Task: estimate the PET-OMAD-S (machine-learned potential) result for the barium aluminum silicide BaAlSi [P-6m2].
Answer: C44 35.10 GPa, ν (Hill average) 0.196, isotropic aggregate VP 4.867 km/s, shear sound speed (polycrystalline) 2.993 km/s and Debye temperature derived from elastic moduli 328.3 K

Q: What does GGA-PBEsol give for face-centered cubic Ba?
A: The C44 is 10.82 GPa and the ν (Hill average) is 0.261.
Experiment gives Ba (bcc, Im-3m) a Poisson's ratio of 0.28.

Task: estimate the PET-OMAD-S (machine-learned potential) result for GaAl2PAs2 [I-4m2].
Answer: C44 50.03 GPa, ν (Hill average) 0.273, empirical Vickers hardness estimate 5.745 GPa, isotropic aggregate VP 5.635 km/s, shear sound speed (polycrystalline) 3.151 km/s and Debye temperature derived from elastic moduli 372.7 K

Q: What does GGA-PBEsol give for ilmenite CdTiO3 [R-3]?
A: The C44 is 39.27 GPa, the ν (Hill average) is 0.357, the isotropic aggregate VP is 6.360 km/s, the shear sound speed (polycrystalline) is 2.996 km/s and the Debye temperature derived from elastic moduli is 441.2 K.
Experiment gives it a longitudinal speed of sound of 6.49 km/s (ilmenite structure, polycrystal) and a transverse speed of sound of 3.23 km/s (ilmenite structure, polycrystal).

Q: What does SevenNet-l3i5 (machine-learned potential) give for the tantalum vanadium nitride TaVN2 [P-6m2]?
A: The C44 is 68.40 GPa, the ν (Hill average) is 0.373, the isotropic aggregate VP is 6.513 km/s, the shear sound speed (polycrystalline) is 2.931 km/s and the Debye temperature derived from elastic moduli is 457.0 K.

Task: estimate the PET-OMAD-S (machine-learned potential) result for CdHgSe2 [R3m].
Answer: C44 12.55 GPa, ν (Hill average) 0.369, isotropic aggregate VP 3.198 km/s, shear sound speed (polycrystalline) 1.457 km/s and Debye temperature derived from elastic moduli 160.2 K

Q: What does PET-OMAD-S (machine-learned potential) give for Hf3TiN4 [P4/mmm]?
A: The C44 is 114.8 GPa, the ν (Hill average) is 0.240, the isotropic aggregate VP is 6.126 km/s, the shear sound speed (polycrystalline) is 3.582 km/s and the Debye temperature derived from elastic moduli is 532.9 K.

Q: What does SevenNet-l3i5 (machine-learned potential) give for Mo2CAl [P-6m2]?
A: The C44 is 54.04 GPa, the ν (Hill average) is 0.347, the isotropic aggregate VP is 6.672 km/s, the shear sound speed (polycrystalline) is 3.225 km/s and the Debye temperature derived from elastic moduli is 454.3 K.

Task: estimate the GGA-PBEsol result for NaCl-type SrTe (at a pressure of 0.5 GPa).
Answer: C44 14.83 GPa, ν (Hill average) 0.253, isotropic aggregate VP 3.684 km/s, shear sound speed (polycrystalline) 2.119 km/s and Debye temperature derived from elastic moduli 213.3 K

Task: estimate the PET-OMAD-S (machine-learned potential) result for ZnCdTe2 [P-4m2].
Answer: C44 24.39 GPa, ν (Hill average) 0.314, isotropic aggregate VP 3.389 km/s, shear sound speed (polycrystalline) 1.765 km/s and Debye temperature derived from elastic moduli 187.1 K

Task: estimate the PET-OMAD-S (machine-learned potential) result for hexagonal-diamond Ge.
Answer: C44 37.03 GPa, ν (Hill average) 0.218, empirical Vickers hardness estimate 6.323 GPa, isotropic aggregate VP 4.684 km/s, shear sound speed (polycrystalline) 2.812 km/s and Debye temperature derived from elastic moduli 326.7 K
Measurements on Ge (Fd-3m) find a Poisson's ratio of 0.207 (isotropic average of measured elastic constants), a microindentation hardness of 800 kgf/mm² (single crystal), a longitudinal speed of sound of 5400 m/s, a transverse speed of sound of 3.26 km/s and a Debye temperature of 375 K (single crystal, from elastic constants, measured elastic constants).

Task: estimate the GGA-PBE result for zinc-blende BeS [F-43m].
Answer: C44 82.40 GPa, ν (Hill average) 0.212, isotropic aggregate VP 8.790 km/s, shear sound speed (polycrystalline) 5.311 km/s and Debye temperature derived from elastic moduli 717.2 K

Task: estimate the GGA-PBEsol result for CsCl-type TiRu.
Answer: C44 94.66 GPa, ν (Hill average) 0.285, isotropic aggregate VP 6.686 km/s, shear sound speed (polycrystalline) 3.664 km/s and Debye temperature derived from elastic moduli 503.3 K

Task: estimate the PET-OMAD-S (machine-learned potential) result for In2GaP2As [I-4m2].
Answer: C44 40.09 GPa, ν (Hill average) 0.293, empirical Vickers hardness estimate 4.685 GPa, isotropic aggregate VP 4.629 km/s, shear sound speed (polycrystalline) 2.506 km/s and Debye temperature derived from elastic moduli 286.9 K

Task: estimate the PET-OMat-S (machine-learned potential) result for the titanium niobium molybdenum carbide TiNbMoC2 [R3m].
Answer: C44 87.62 GPa, ν (Hill average) 0.284, isotropic aggregate VP 7.309 km/s, shear sound speed (polycrystalline) 4.017 km/s and Debye temperature derived from elastic moduli 577.8 K

Task: estimate the GGA-PBEsol result for B2NAs [P-4m2] (+1% biaxial strain in the (001) plane).
Answer: C44 187.7 GPa, E_strained − E_unstrained 2.474 meV per atom, average in-plane stress (tensile positive) 4.253 GPa, ν (Hill average) 0.164, isotropic aggregate VP 9.355 km/s and shear sound speed (polycrystalline) 5.929 km/s

Task: estimate the GGA-PBEsol result for delafossite CuScO2 [R-3m].
Answer: C44 18.84 GPa, maximum zone-centre vibrational frequency of the computational cell 692.8 cm-1, ν (Hill average) 0.359, isotropic aggregate VP 6.739 km/s, shear sound speed (polycrystalline) 3.161 km/s and Debye temperature derived from elastic moduli 455.2 K

Q: What does GGA-PBEsol give for B2 NiAl (at a pressure of 5 GPa)?
A: The C44 is 141.3 GPa, the ν (Hill average) is 0.310, the isotropic aggregate VP is 7.046 km/s, the shear sound speed (polycrystalline) is 3.698 km/s and the Debye temperature derived from elastic moduli is 547.1 K.
Experiment gives NiAl (Pm-3m) at ambient pressure a Poisson's ratio of 0.313 (polycrystal, 295 K). Experiment gives NiAl (β2 (CsCl type), Pm-3m) at ambient pressure a C44 of 113 GPa (single crystal, 298 K).

Task: estimate the EAM (force field) result for TaTiCo6 intermetallic [P-6m2].
Answer: C44 56.16 GPa, ν (Hill average) 0.348, isotropic aggregate VP 5.259 km/s, shear sound speed (polycrystalline) 2.538 km/s and Debye temperature derived from elastic moduli 366.7 K

Task: estimate the r²SCAN result for rock-salt LaTe [Fm-3m].
Answer: C44 9.54 GPa, Drude plasma energy ħω_p averaged over directions 4.949 eV, ρ0λ averaged over transport directions 14.21 10⁻¹⁶ Ω m² and ν (Hill average) 0.324

Q: What does SevenNet-0 (machine-learned potential) give for Hf3MoN4 [P-6m2]?
A: The C44 is 83.93 GPa, the ν (Hill average) is 0.357, the isotropic aggregate VP is 5.434 km/s, the shear sound speed (polycrystalline) is 2.562 km/s and the Debye temperature derived from elastic moduli is 383.1 K.

Q: What does PET-OMAD-S (machine-learned potential) give for WSiC2 [P3m1]?
A: The C44 is 41.62 GPa, the ν (Hill average) is 0.358, the isotropic aggregate VP is 6.144 km/s, the shear sound speed (polycrystalline) is 2.890 km/s and the Debye temperature derived from elastic moduli is 428.8 K.

Task: estimate the PET-OMAD-S (machine-learned potential) result for NaYS2 [R-3m] (at 0.5 GPa).
Answer: C44 34.94 GPa, ν (Hill average) 0.224, isotropic aggregate VP 5.485 km/s, shear sound speed (polycrystalline) 3.269 km/s and Debye temperature derived from elastic moduli 385.3 K

Task: estimate the SevenNet-0 (machine-learned potential) result for MgGeN2 [R-3m].
Answer: C44 75.61 GPa, ν (Hill average) 0.285, isotropic aggregate VP 7.711 km/s, shear sound speed (polycrystalline) 4.231 km/s and Debye temperature derived from elastic moduli 654.7 K